First-principles data

With r2SCANh, we obtain for chalcopyrite MgGeAs2 a formation energy of -0.4 eV atom⁻¹.
Calculations on Bi2O3 (Cmc21) with r2SCAN+rVV10 yield a calculated bandgap of 2.1 eV. In the lab, Bi2O3 (α, P21/c) shows a band gap of 2.84 eV (powder).
Calculations on AgKC2O5 (C2/c, #15) with r2SCANh yield a calculated bandgap of 3.9 eV.
With r2SCAN, we obtain for ZrLa3As5 (P6_3/mcm, #193) a formation energy of -1.5 eV atom⁻¹.
Calculations on Fe3AgO6 (R3, #146) with r2SCAN yield a formation energy of -1.2 eV atom⁻¹.
Calculations on MgMoO6Se (P2_13, #198) with HSE06 yield a calculated minimum direct band gap of 4.98 eV and a crystal density of 3.51 g/cc.
Calculations on NbRbBr6 (F-43m, #216) with HSEsol yield an average volume per atom of 36 Å³ per atom.
With r2SCAN+rVV10, we obtain for Li2CsAsS4 (I-42m, #121) an average volume per atom of 25 Å³ per atom.
With r2SCAN, we obtain for Pt6CuLiO8 (Pm-3, #200) a formation energy of -0.7 eV atom⁻¹.
Calculations on BeMo2O2(P2O7)2 (P-421c) with r2SCAN+U yield a formation energy of -2.3 eV atom⁻¹.
With HSE06, we obtain for YLiS2 (R-3m, #166) a calculated minimum direct band gap of 3.98 eV.
With r2SCAN, we obtain for CdBe4Te5 (I-4) a magnetic moment per atom of 0.0 μB/atom.
With r2SCAN+D3, we obtain for TaHS2 (P63/mmc) a formation energy of -1.0 eV atom⁻¹.
Calculations on ThLuN2 (I4_1/amd, #141) with r2SCAN yield an average volume per atom of 15 Å³ per atom.
With HSE06, we obtain for La2SeS2 (P-3m1, #164) a calculated bandgap of 3.0 eV.
Calculations on Ir3LuB2 (P6/mmm, #191) with r2SCAN yield a modulus of elasticity in shear of 135.5 GPa and an elastic modulus of 348 GPa.
With r2SCAN, we obtain for LaKCs2F6 (I4/m, #87) a formation energy of -3.5 eV atom⁻¹.
With a Pourbaix diagram (r2SCAN+U, with tabulated energies of ions and oxides), we obtain for SnMnO4 (P-42_1m, #113) a highest atomic fraction in aqueous or gaseous species (excluding O and H atoms) at pH 0 over the potential range 1.23 to 1.8 V of 50 %, a Pilling–Bedworth ratio for the O-containing solids formed at the material's least stable point from 1.23 to 1.8 V at pH 0 of 0.6 and a largest thermodynamic driving force for aqueous decomposition at pH 0 over the 1.23 to 1.8 V potential window of 0.16 eV atom⁻¹.
With r2SCAN, we obtain for CoFeAs4 (P2/m, #10) a crystal density of 7.49 g/cc, an energy relative to the most stable decomposition products of 18 meV atom⁻¹, an atomisation energy per atom of 3.69 eV atom⁻¹ and a density of states at the Fermi level of 0.12 per eV per atom.
With HSE06, we obtain for AlInZnTe4 (I-4, #82) an average volume per atom of 33 Å³ per atom.
With r2SCANh, we obtain for NaY3SiS7 (P63) an average volume per atom of 20 Å³ per atom. Experiment gives NaY3SiS7 (P63) a volume of 19.64 Å³/atom (diffraction).
Calculations on CaNi4Pt4Al4 (I4/mmm) with PBE yield a formation energy of -0.6 eV atom⁻¹.
With PBE, we obtain for trigonal Ge2Sb2Te5 a crystal density of 5.99 g/cc, an energy relative to the most stable decomposition products of 19 meV atom⁻¹, an atomisation energy per atom of 2.86 eV atom⁻¹ and a density of states at the Fermi level of 0.064 per eV per atom. As measured, Ge2Sb2Te5 (P-3m1) has a density of 6.441 g/cm³ (trigonal, X-ray density).
With r2SCAN+rVV10, we obtain for CoZnSe2 (R3m, #160) an average volume per atom of 22 Å³ per atom.